First-principles data

| Formula | Symmetry | Case | measured | Functional | Remark | Result |
|---|---|---|---|---|---|---|
| pyrite-type ZnSe2 | - | Cl atom occupying a Se lattice site, on 1 of 16 sublattice sites | - | DFT-HSE06 | - | calculated width of the largest electronic gap close to E_F 1.201 eV; calculated energy separation between the highest filled and lowest empty states 0.399 eV; net spin magnetisation per cell 1 Bohr magnetons; maximum site-projected spin moment 0.474 Bohr magnetons |
| Hf2CSn MAX phase | - | - | a = 3.32, c = 14.388 Å | DFT-r2SCAN | - | length of lattice vector a 3.331 Å; unit-cell edge length c 14.37 Å |
| GaAlPSb | P3m1 | (11-20) slab, 8.2 Å slab | - | DFT-PBEsol | - | surface energy σ 0.46 J m-2 |
| Na4Ag3AuTe2Se2 | Fmm2 | - | - | DFT-r2SCAN | - | electron effective mass 0.09 m_e |
| Y2O3 | R-3c | (0001) slab, 12.7 Å slab | Y2O3 (cubic, Ia-3): mean surface energy 1.66 J/m² (surface enthalpy) | DFT-PBE | - | surface energy σ 1.36 J m-2 |
| Al4SiO8 | C2/m | (001) slab, 22.1 Å slab | - | DFT-PBEsol | - | E_vac − E_CBM 3.98 eV |
| GeSe2 | - | thin (110)-oriented layer, ~7 Å thick | - | DFT-PBEsol | doubtful | DOS(E_F) 0.350 states/eV per atom |
| TiSn3S7Se | Cm | - | - | r2SCAN+D3(BJ) | - | mean atomic volume 22.7 Å3/atom |
| InAlN2 | Pmc21 | (010) slab, 11.6 Å slab | - | DFT-PBE | - | ionisation energy 5.08 eV |
| alpha-Bi2Te3 | - | 2D sheet, 2-layer | - | r2SCAN+D3(BJ) | - | electron effective mass 0.10 m_e |
| LiRhAl2 | Fm-3m | Ge atom occupying an Al lattice site, on 1 of 16 sublattice sites | - | PET-OMat-S (machine-learned potential) | - | ΔE_sub 0.54 eV |
| MoWS4 | - | sheet | - | DFT-PBE | doubtful: it includes the strain energy of another functional's geometry | ΔE_mix vs. isostructural 2D MoS2 and 2D WS2 -2.333 meV atom⁻¹ |
| SnGeS2 | Pmn21 | - | - | rev-vdW-DF2 | - | calculated width of the largest electronic gap close to E_F 0.768 eV; calculated energy separation between the highest filled and lowest empty states 0.768 eV |
| hcp Cd | P63/mmc | Al substituting for Cd, 1 in 36 | - | DFT-PBEsol | - | ΔE_sub 0.49 eV |
| In3PAsSb | Cm | - | - | DFT-PBE | - | bulk modulus B_0 47 GPa |
| Zn3V2O8 | Cmce | Ga substituting for Zn (site 1 of 2), 1 in 6 | - | DFT-PBE | - | length of lattice vector a 6.142 Å; unit-cell parameter b 11.66 Å; unit-cell edge length c 8.360 Å; average distance from the dopant site to its 6 nearest neighbors 2.033 Å; relative change in mean atomic volume -0.704 % |
| wurtzite GaN | - | (10-10) slab, 5.6 Å slab | electron affinity 4.06 eV ((10-10) face, scanning tunnelling spectroscopy in vacuum) | DFT (LDA) | - | E_vac − E_CBM 4.30 eV |
| GaGeTe | R-3m | neutral Te-on-Ge antisite, 24-atom cell, from the pure elements | - | MACE-MPA-0 (machine-learned potential) | doubtful: it includes the strain energy of another functional's geometry | energy of formation 0.70 eV |
| WMo3Te8 | P-6m2 | Se atom occupying a Te lattice site (site 2 of 4), on 1 of 24 sublattice sites | - | rVV10 | - | length of lattice vector a 3.588 Å; unit-cell edge length c 28.41 Å; average distance from the dopant site to its 3 nearest neighbors 2.585 Å; relative change in mean atomic volume -0.778 % |
| AlAs | Cmc21 | - | AlAs (F-43m): volume 22.67 Å³/atom (diffraction) | DFT-PBEsol | - | mean atomic volume 22.9 Å3/atom |
| PdSn4 | Ccce | (110) slab, 8.4 Å slab | - | WC | - | E_vac − E_F 4.16 eV |
| Zr5Al2C3 | C2/m | B substituting for C (site 1 of 2), 1 in 9 | - | DFT-r2SCAN | - | ΔE_sub 1.38 eV |
| ScCuSi | P-62m | (10-10) slab, 5.5 Å slab | - | PW91 | - | E_vac − E_F 2.90 eV |
| 2H-WSSe | P63mc | 2D sheet, 2-layer | - | r2SCAN+rVV10 | doubtful | ionisation energy 5.86 eV |
| VRuCoNiSi8 | Cm | - | - | DFT-PBE | - | DOS near E_F (about ±0.4 eV) 0.370 states/eV per atom; mixing energy relative to Ru2CoNiSi8 and V2CoNiSi8 in the C2/m structure 16.19 meV atom⁻¹ |
| YAlGaN3 | Cc | - | - | DFT-HSE06 | - | calculated energy gap 3.59 eV |
| HfTiO4 | P21 | (100) slab, 14.6 Å slab | - | DFT-PBE | - | E_vac − E_CBM 4.99 eV |
| alpha-GeSe | Pnma | 2D sheet, layer number N = 1 | GeSe (orthorhombic (GeS-type, Pnma)): ionisation energy 5.47 eV (photoemission) | DFT (LDA) | - | ionisation energy 4.79 eV |
| Mg6SeTe5 | P-3m1 | (10-10) slab, 7.1 Å slab | - | revPBE | - | E_vac − E_CBM 2.77 eV |
| ThCu2Si2 | I4/mmm | (100) slab, 8.2 Å slab | - | r2SCAN+D3(BJ)-ATM | - | calculated energy gap 0.00 eV |
| PdNiGaAl | P4mm | - | - | DFT-PBEsol | - | mean atomic volume 13.0 Å3/atom |
| PtNi5 | Cmmm | (100) slab, 3.6 Å slab | - | DFT-PBE | - | DOS near E_F (about ±0.2 eV) 1.633 states/eV per atom; spin polarisation of the electronic states near the Fermi level -78.88 %; maximum site-projected spin moment 0.800 Bohr magnetons |